| crystal | symmetry | case | method | cell volume per atom [Å³/atom] | observed |
|---|---|---|---|---|---|
| tetragonal magnesium sulfide | P4/nmm | - | HSE06+D3 | 20.4 | MgS (Fm-3m): volume 17.61 Å³/atom (diffraction) |
| hexagonal NbHfAsP | P$\bar{6}$m2 | - | MACE-MPA-0 (machine-learned potential) | 17.9 | - |
| CoAsS | Pca21 | - | DFT-LDA | 13.6 | volume 14.49 Å³/atom (diffraction) |
| cubic BiPd$_{4}$Mn$_{4}$Sb$_{3}$ | P$\bar{4}$3m | - | GGA-PBEsol | 19.5 | - |
| damiaoite (In$_{2}$Pt) | - | - | r²SCAN | 21.9 | volume 21.37 Å³/atom (diffraction) |
| rhombohedral ZnCd$_{3}$SeTe$_{3}$ | R3m | - | r2SCAN+D3(BJ)-ATM | 31.4 | - |
| rhombohedral HfSc$_{2}$SrO$_{6}$ | R3 | - | HISS | 12.8 | - |
| tetragonal CuTiZr | I4mm | - | PET-OMat-S (machine-learned potential) | 17.4 | - |
| tetragonal Co$_{4}$CuFeSc$_{2}$C$_{2}$ | I4/mmm | at 8 GPa | WC | 10.6 | - |
| monoclinic BiScO$_{3}$ | Cc | +3% biaxial strain in the (001) plane | PBE0 | 14.4 | unstrained BiScO3 (C2): volume 13.73 Å³/atom (diffraction) |
| L12 SnNi$_{3}$ | - | -1.5% biaxial strain in the (001) plane | PET-MAD-S 1.6 (machine-learned potential) | 12.4 | unstrained SnNi3 (Pm-3m): volume 13.03 Å³/atom (diffraction) |
| orthorhombic gallium monoxide | Immm | - | PET-OMat-S (machine-learned potential) | 14.1 | - |
| tetragonal Ir$_{6}$RuV | P4/mmm | - | AM05 | 13.7 | - |
| tetragonal Ga$_{2}$ZnAuBa | I$\bar{4}$m2 | - | r²SCAN | 22.5 | - |
| orthorhombic potassium niobate | Amm2 | +0.8% biaxial strain in the (010) plane | r²SCAN | 13.2 | unstrained KNbO3 (Amm2): volume 12.94 Å³/atom (diffraction) |
| cubic Tl$_{12}$Mn | Im$\bar{3}$ | - | SevenNet-l3i5 (machine-learned potential) | 30.6 | - |